1. orthorhombic HfZrCrN₃ [Imm2], at 8 GPa: PBEsol (remark: doubtful) V/N 10 Å^3/atom
2. rhombohedral ordered Ga₀.₅In₀.₅N [R-3m]: WC calculated smallest valence-to-conduction band gap at the same k-point 0.595 eV; vs measured: Ga0.5In0.5N (alloy, wurtzite, P63mc): band gap = 1.75 eV (film, 295 K, optical absorption)
3. orthorhombic Ni₅CuAl₆ [Cmmm]: MACE-MPA-0 (machine-learned potential) Hill-averaged shear modulus GH 64.49 GPa, Hill-averaged Young's modulus 171.1 GPa, ν_VRH 0.327, longitudinal sound speed in the polycrystalline material 6.507 km/s, transverse wave speed cT in a polycrystalline solid 3.301 km/s, Debye temperature from elastic constants 479.4 K
4. Co4BC [I422], no spin: PBEsol V/N 8 Å^3/atom
5. CaGa2As2 [R-3m], +2% uniaxial strain along [11-20], other dimensions held: PBE lowest zone-centre optic mode frequency (negative when imaginary) 68.59 1/cm
6. monoclinic CoAuSb₄ [C2/m]: rev-vdW-DF2 density of states N(E) averaged over approximately EF ± 0.2 eV 0.580 states/eV per atom
7. SiSn [Pmma], -3.6% biaxial strain in the (100) plane, other dimensions held: vdW-DF-C09 lowest zone-centre optic mode frequency (negative when imaginary) -40.49 1/cm
8. orthorhombic TaWMoP₃ [Amm2], +1.2% uniaxial strain along [100]: PBEsol longest W bond length in the first coordination shell 2.471 Å, ⟨ε⊥⟩ -0.435 %
9. cubic InB₃P₄ [P-43m]: WC (remark: doubtful) Hill-averaged shear modulus GH 77.05 GPa, Hill-averaged Young's modulus 191.9 GPa, C11 213.0 GPa, C12 82.16 GPa, C44 85.93 GPa, ν_VRH 0.246
10. SiTeI2 [C2/m]: rev-vdW-DF2 (remark: doubtful) unit cell dimension a 15.59 Å, lattice parameter c 10.53 Å
11. orthorhombic aluminum vanadate (AlVO₄) [Cmmm]: r2SCAN calculated smallest valence-to-conduction band gap at the same k-point 0.490 eV
12. ordered Sn₀.₅Ge₀.₅Se, two-dimensional crystal, +2% biaxial strain in its plane: HSE06 calculated smallest valence-to-conduction band gap at the same k-point 1.549 eV
13. CsCl-type AuY: PBE density of states N(E) averaged over approximately EF ± 0.2 eV 0.605 states/eV per atom, average band velocity magnitude at EF 6.052 10⁵ m/s
14. trigonal ordered GaP₀.₂₅As₀.₇₅ [P3m1], at 3 GPa: PW91 conduction-band effective mass 0.06 mₑ; vs measured: GaP0.25As0.75 (alloy, F-43m): electron mass = 0.15 m_e (5.7e+18 carriers per cm³, 300 K, n-type, reflectivity and Faraday rotation)
15. hexagonal PdCo₃ [P-6m2]: PBEsol total magnetic moment per atom 1.4 μB per atom
16. monoclinic ordered In₀.₈₇₅Al₀.₁₂₅P₀.₂₅As₀.₇₅ [Pm], at 4 GPa: PBE (remark: doubtful: the gap is so narrow that the bands may be inverted) hole effective mass (harmonic mean over directions) 0.053 mₑ